Ni3Se2S (Cm, monoclinic) was studied in r²SCAN, where its calculated bandgap equals 0.0 eV.
NaBF4 (F-43m, cubic) was studied in PBE, where its calculated bandgap equals 6.1 eV.
Within r2SCAN+U+rVV10, Fe3NBr4 (P1, triclinic) is found to have a calculated bandgap of 0.7 eV.
Within r2SCANh, Cd4SiSe6 (Cc, monoclinic) is found to have a calculated bandgap of 1.9 eV. Experimentally, it has a band gap of 1.95 eV (monoclinic).
Li3Lu3W2O12 (lithium lutetium tungsten oxide) (Ia-3d, cubic) was studied in HSE06, where its calculated bandgap equals 4.8 eV.
Within HSE06, Rb2Tl8S5 (rubidium thallium sulfide) (C2, monoclinic) is found to have a calculated bandgap of 1.2 eV.
TiMo3Mn2B4 (titanium molybdenum manganese boride) (Amm2, orthorhombic) was studied in r²SCAN, where its calculated bandgap equals 0.0 eV.
BiAsO3 (P2_1/m, monoclinic) was studied in HSE06, where its calculated bandgap equals 3.2 eV.
Within HSE06, SrCa2Br6 (strontium calcium bromide) (Pbcn, orthorhombic) is found to have a calculated bandgap of 5.7 eV.
Within r²SCAN, CuTi2O5 (copper titanium oxide) (C2/m, monoclinic) is found to have a calculated bandgap of 1.6 eV.
ZnAl2S4 (zinc aluminum sulfide) (I-4, tetragonal) was studied in DD-r2SCANH with spin-orbit coupling, where its calculated bandgap equals 5.0 eV. When ZnAl2S4 (spinel, Fd-3m) is measured, the band gap is 3.42 eV.
Within HSE06, Cs3Ag2AuBi2 intermetallic (C2/m, monoclinic) is found to have a calculated bandgap of 1.5 eV.
Na2CoP2O7 (C2/c, monoclinic) was studied in HSE06, where its calculated bandgap equals 4.9 eV.
Zr3CdAl3 intermetallic (P-6m2, hexagonal) (spin-restricted) was studied in r²SCAN, where its calculated bandgap equals 0.0 eV.
Ta3SI7 (P63mc) was studied in DD-r2SCANH with spin-orbit coupling, where its calculated bandgap equals 1.4 eV.
BaCuSF (Cmcm, orthorhombic) was studied in DD-r2SCANH with spin-orbit coupling, where its calculated bandgap equals 2.9 eV. In experiments on BaCuSF (P4/nmm), the band gap is 3.2 eV (optical measurement).
Within GW (G₀W₀@r2SCAN), HgZn2Cl6 (mercury zinc chloride) (C2/m, monoclinic) (start: r²SCAN) is found to have a calculated bandgap of 5.2 eV.
Within PBE, ScPt2Ag (Fm-3m) is found to have a calculated bandgap of 0.0 eV.
Within PBE, SmPt2O4 (samarium platinum oxide) (I4_1/a, tetragonal) (remark: 4f levels left out) is found to have a calculated bandgap of 0.0 eV.
LaReO4(SO4) (I-4m2, tetragonal) was studied in r²SCAN, where its calculated bandgap equals 3.1 eV.
Ag3Au5S4 (silver gold sulfide) (P-1, triclinic) was studied in HSE06, where its calculated bandgap equals 2.0 eV.
NiCoO2 (nickel cobalt oxide) (R-3m, rhombohedral) was studied in HSE06, where its calculated bandgap equals 3.6 eV.
Within r²SCAN, ordered Hg0.8Cd0.2 (P2_13, cubic) is found to have a calculated bandgap of 0.0 eV.
Within HSE06, Na3NbO4 (sodium niobium oxide) (C2/m, monoclinic) is found to have a calculated bandgap of 5.7 eV.
KTlH4 (potassium thallium hydride) (I4_1/a, tetragonal) was studied in r²SCAN, where its calculated bandgap equals 3.3 eV.
Nowotny–Juza LiZnN was studied in HSE06, where its calculated bandgap equals 1.9 eV. Experimentally, LiZnN (F-43m) has a band gap of 1.91 eV (at an unstated temperature).
Within r²SCAN, LuCoBeSi (Cmc21) is found to have a calculated bandgap of 0.0 eV.
Within r2SCAN0, Cs2CaMgF6 (cesium calcium magnesium fluoride) (Fm-3m, cubic) is found to have a calculated bandgap of 10.9 eV.
Lu3O4Br (Cmcm, orthorhombic) was studied in PBE, where its calculated bandgap equals 4.0 eV.
Sc2CuSi2 (scandium copper silicide) (P4/mbm, tetragonal) was studied in r²SCAN, where its calculated bandgap equals 0.0 eV.
RbLa3O4F2 (P-3m1, trigonal) was studied in HSE06, where its calculated bandgap equals 4.8 eV.
Within HSE06, TlHgCl3 (thallium mercury chloride) (Pnma, orthorhombic) is found to have a calculated bandgap of 3.8 eV. As measured, it has a band gap of 2.74 eV (single crystal, 292 K, optical absorption edge).